Cd₅Se₄Te in No. 44; optB88-vdW; elastic Debye temperature θ_D 165.1 K
cobalt in No. 225; PBE; elastic Debye temperature θ_D 507.0 K [experiment: Debye temperature 410 K (cubic)]
ZrTe2 in Pa-3; PBE+D3(BJ); elastic Debye temperature θ_D 190.6 K
L12 MnPt₃; PBEsol; elastic Debye temperature θ_D 326.3 K
Cd₄SSeTe₂ in No. 156, P3m1 order with 30% unlike pairs; Stillinger-Weber (force field); elastic Debye temperature θ_D 225.4 K
Ag2O in P-3m1, on the lattice of Ag2F; revPBE+D3(BJ); elastic Debye temperature θ_D 228.7 K [experiment: unstrained Ag2O (Pn-3m): Debye temperature 90 K]
marcasite-type iron diselenide in No. 58; PBEsol; elastic Debye temperature θ_D 486.3 K [experiment: Debye temperature 366 K (calorimetric)]
Al₃PN₂ in No. 36; MACE-MPA-0 (machine-learned potential); elastic Debye temperature θ_D 656.4 K
NbRh3 in Pm-3m; PBEsol; elastic Debye temperature θ_D 512.8 K
Ga₆P₅As in No. 21; GFN1-xTB (tight binding); elastic Debye temperature θ_D 358.6 K
Pb₂SnTiO₆ in No. 99; PBEsol; elastic Debye temperature θ_D 355.9 K
Ga2AlNAs2 in Imm2; MACE-MPA-0+D3(BJ) (machine-learned potential) (remark: doubtful: it relaxed to a cell whose proportions differ from the given one's by over 8%); elastic Debye temperature θ_D 312.5 K
Sc₄In₃N₇ in No. 166, R-3m order with 43% unlike pairs; PET-OMAD-S (machine-learned potential); elastic Debye temperature θ_D 603.7 K
HgBe₂SeTe₂ in No. 119; PBE; elastic Debye temperature θ_D 238.5 K
RbLuAsI in R3m; PBEsol; elastic Debye temperature θ_D 173.0 K
W₂MoO₉ in No. 65; PBE; elastic Debye temperature θ_D 592.6 K
KCu3O2 in R-3m; PBEsol; elastic Debye temperature θ_D 163.0 K
InGa₂As₂Sb in No. 44; r2SCAN (remark: doubtful); elastic Debye temperature θ_D 278.7 K
MgScS₂I in No. 119; PBEsol; elastic Debye temperature θ_D 233.5 K
lithium bismuthate in No. 148; PBE; elastic Debye temperature θ_D 255.8 K
2H-SiC in P63mc; PBEsol; elastic Debye temperature θ_D 1140 K [experiment: SiC (3-layer polytype, F-43m): Debye temperature 1110 K (calorimetric, T→0 limit from published cryogenic heat capacities)]
hexagonal vanadium diboride; r2SCAN; elastic Debye temperature θ_D 1160 K [experiment: Debye temperature 810 K (calorimetric, low temperature, acoustic modes only convention, low-temperature heat capacity)]
silver indium telluride in No. 123; PET-MAD-S 1.6 (machine-learned potential); elastic Debye temperature θ_D 202.8 K [experiment: AgInTe2 (I-42d): Debye temperature 155.9 K (extrapolated to 0 K)]
SnGeS₃Se in No. 1; LDA; elastic Debye temperature θ_D 207.8 K
MgSc2GeO6 in P21/c; PBEsol; elastic Debye temperature θ_D 682.8 K
SnSi5Ge6 in Pm; PET-OMat-S (machine-learned potential); elastic Debye temperature θ_D 384.5 K
SiGe₉ in No. 44; GFN1-xTB (tight binding); elastic Debye temperature θ_D 313.4 K
Ga₅P₃As₂ in No. 160; PET-OMat-S (machine-learned potential); elastic Debye temperature θ_D 370.7 K
SrAlSnH in No. 156; PBEsol; elastic Debye temperature θ_D 322.4 K
Pb3SnSe4 in Cmmm; r2SCAN; elastic Debye temperature θ_D 214.8 K
Ga₂AlP₂Sb in No. 156; r2SCAN; elastic Debye temperature θ_D 383.5 K
HfMoN in No. 156; PBEsol; elastic Debye temperature θ_D 457.9 K